[r2SCAN] As4Sb2STe8 (space group C2/m, monoclinic) (remark: doubtful: it includes the strain energy of another functional's geometry): formation energy = -0.01 eV per atom
[PET-MAD-S 1.6 (machine-learned potential)] InGaSnO5 (space group P2/m, monoclinic): volume = 12.8 Å³ per atom
[PBEsol] hexagonal NiTe, +1% biaxial strain in the (0001) plane, other dimensions held: density of states within about 0.2 eV of the Fermi level = 0.618 states/eV per atom, mean Fermi velocity = 4.853 10⁵ m/s, energy relative to the unstrained cell = 3.106 meV/atom, mean in-plane stress, positive in tension = 2.654 GPa
[PBE+D3(BJ)] AuInI4 (space group C2/m, monoclinic), at 1 GPa: lattice constant a = 13.34 Å, lattice constant b = 4.186 Å, lattice constant c = 7.241 Å, density = 6.838 g/cm³, mean distance to the nearest neighbour = 2.929 Å, shortest distance from I to its first shell of neighbours = 2.911 Å
[LDA] CrNiAs (space group P-62m, hexagonal), +1.5% uniaxial strain along [11-20], other dimensions held (remark: doubtful): net magnetic moment = 0.45 μB per atom [measured: CrNiAs (P-62m): net moment 0.37 μB/atom (at 4.2 K, from magnetisation, by an Arrott plot, on a polycrystal)]
[SevenNet-l3i5 (machine-learned potential)] TaW2N3 (space group P-3m1, trigonal): shear modulus (Hill average) = 73.49 GPa, Young's modulus (Hill average) = 200.6 GPa, elastic constant C11 = 361.2 GPa, elastic constant C12 = 246.9 GPa, elastic constant C13 = 92.29 GPa, elastic constant C33 = 653.2 GPa
[PBEsol] ScZnInO4 (space group R3m, rhombohedral), +2% biaxial strain in the (0001) plane: lattice constant a = 3.469 Å, lattice constant c = 25.96 Å, density = 5.327 g/cm³, mean distance to the nearest neighbour = 2.044 Å, shortest distance from Zn to its first shell of neighbours = 1.969 Å, longest distance from Zn to its first shell of neighbours = 2.059 Å
[PW91] ordered Mo0.5W0.5N (space group P3m1, trigonal): density of states within about 0.4 eV of the Fermi level = 0.460 states/eV per atom